DFT results

compound & symmetry & system & method & remark & result & experimental value \\
\hline
Sb$_2$S$_3$ & Pnma & isolated sheet, 1 layer & PBE+D3(BJ) & - & mean distance to the nearest neighbour 2.528 Å; height between the outermost atoms 5.150 Å; lattice constant a 3.825 Å; lattice constant b 10.56 Å & - \\
ordered ZnS$_{0.75}$Se$_{0.25}$ & Cm & (010) slab, 7.7 Å film & DFT-PBEsol & - & ionization energy 6.08 eV & - \\
stishovite (SiO$_2$) & - & (110) slab, 8.8 Å film & PBE+D3(BJ) & doubtful: it includes the strain energy of another functional's geometry & surface energy 1.85 J/m2 & SiO2 (amorphous): mean surface energy 0.259 J/m² (296 K, heat of solution) \\
GaAl$_2$In$_3$N$_6$ & Cm & substitutional S on the N site (site 4 of 4), 1 in 24 & DFT (r2SCAN) & - & theoretical widest gap near the Fermi level 0.969 eV; theoretical gap between filled and empty levels 0.000 eV & - \\
Au$_4$Ti & I4/m & (110) slab, 4.6 Å film & DFT-PBEsol & - & surface energy 1.36 J/m2 & - \\
Sb$_6$STe$_8$ & C2/m & isolated sheet, 1 layer & PET-OMat-S+D3(BJ) (machine-learned potential) & - & formation energy -0.07 eV/atom & - \\
CuNi$_2$Co$_3$ & P$\bar{3}$m1 & - & PET-OMat-S (machine-learned potential) & - & elastic constant C44 71.99 GPa; Poisson's ratio (Hill average) 0.287 & - \\
TiHf$_3$C$_2$N$_2$ & P4mm & neutral vacancy on the N sublattice (next to 2 Hf and 4 Ti), 32-atom cell & r²SCAN+SOC & - & density of states within about 0.4 eV of the Fermi level 0.240 states/eV per atom & - \\
CuBiOTe & P4/nmm & (100) surface, 8.0 Å film & DFT-PBEsol & - & electron affinity 3.73 eV & - \\
CoFe$_2$Mn & P3m1 & (11$\bar{2}$0) slab, 7.3 Å film & DFT-PBE & doubtful & work function 4.30 eV & - \\
WTiO4 & Cmmm & - & DFT-PBE & - & density of states within about 0.2 eV of the Fermi level 0.626 states/eV per atom & - \\
Zr$_2$HfSe$_6$ & R$\bar{3}$ & isolated sheet, 1 layer & r²SCAN+D3(BJ) & - & hole mass (harmonic mean over directions) 0.199 m_e & - \\
Ge$_2$BiSb$_3$Te$_8$ & Pm & - & DFT (r2SCAN) & - & volume 31.6 Å³/atom & - \\
ordered Cd$_{0.5}$Hg$_{0.5}$Se & P3m1 & - & r²SCAN0 & - & theoretical widest gap near the Fermi level 1.522 eV; theoretical gap between filled and empty levels 1.522 eV & - \\
ordered Ge$_{0.25}$Si$_{0.75}$ & P3m1 & (11$\bar{2}$0) slab, 7.7 Å film, hydrogen-capped & DFT-PBEsol & - & electron affinity 3.22 eV & - \\
SnZnO$_3$ & C2/m & (001) slab, 7.6 Å film & WC & - & ionization energy 7.56 eV & - \\
L12 Fe$_3$Al & - & - & DFT-PBE & doubtful: it includes the strain energy of another functional's geometry & formation energy -0.19 eV/atom & Fe3Al (Fm-3m): formation enthalpy -78 kJ/mol (assessed experimental data) \\
guanajuatite (Bi$_2$Se$_3$) & - & (100) slab, 17.5 Å film & PET-OMAD-S (machine-learned potential) & - & surface energy 0.13 J/m2 & - \\
ordered Sb$_2$S$_{1.5}$Se$_{1.5}$ & P2/m & isolated sheet, 1 layer & r²SCAN+D3(BJ) & - & mean electron effective mass 0.16 m_e & - \\
Ag2CuIn & I-4m2 & (100) surface, 6.1 Å film & DFT-PBEsol & - & surface energy 1.08 J/m2 & - \\
B1 BaTe & - & (110) slab, 4.9 Å film & HSEsol & - & theoretical band gap 3.05 eV & - \\
Li$_3$PS$_2$Se$_2$ & P$\bar{4}$2$_1$m & neutral vacancy on the S sublattice, 32-atom cell, from the pure elements & MACE-MPA-0 (machine-learned potential) & - & formation energy 1.13 eV & - \\
PdPt$_3$Si$_4$ & Pm & substitutional Ni on the Pt site (site 3 of 3), under +1% of biaxial strain in the (010) plane (on the ordered crystal's own axes), 8.33% Ni & DFT-PBEsol & - & density of states within about 0.4 eV of the Fermi level 0.270 states/eV per atom & - \\
bcc Fe & Im$\bar{3}$m & (110) slab, 5.9 Å film & RPBE & doubtful: it includes the strain energy of another functional's geometry & surface energy 2.15 J/m2 & Fe (δ, Im-3m): mean surface energy 2.22 J/m² (high temperature, near melting point) \\
TaLuO$_4$ & P2/c & substitutional Nb on the Ta site, 1 in 4 & DFT-PBE & - & lattice constant a 5.011 Å; lattice constant b 5.739 Å; lattice constant c 5.242 Å; mean distance from the doped site to its 6 nearest neighbours 2.024 Å; change in volume per atom -0.309 % & - \\
PtK$_2$C$_2$ & P$\bar{3}$m1 & - & DFT (r2SCAN) & - & volume 23.7 Å³/atom & - \\
ordered Ge$_{0.5}$Si$_{0.5}$O$_2$ & C2 & - & DFT-PBE & - & lattice constant a 7.035 Å; lattice constant b 7.960 Å; lattice constant c 7.068 Å; density 2.829 g/cm³; mean distance to the nearest neighbour 1.662 Å; β of the conventional cell 102.3 ° & - \\
WCoP & Pnma & (001) slab, 6.7 Å film & r²SCAN+rVV10 & - & density of states within about 0.2 eV of the Fermi level 0.611 states/eV per atom & - \\
HfPtS4 & C2/m & sheet, 2 layers & rev-vdW-DF2 & - & cleavage energy 0.28 J/m2 & - \\
ordered CaTe$_{0.5}$Se$_{0.5}$ & P4/mmm & - & PET-MAD-S 1.6 (machine-learned potential) & - & elastic Debye temperature 293.3 K & - \\
TiBaO$_3$ & Pm & neutral vacancy on the Ti sublattice, 30-atom cell & DFT-PBEsol & - & net spin moment of the cell 3.998 μB; largest spin moment on one atom 0.377 μB & - \\
Al4SeS3 & P3m1 & - & PBE+D3(BJ) & - & lattice constant a 3.589 Å; lattice constant c 15.89 Å & - \\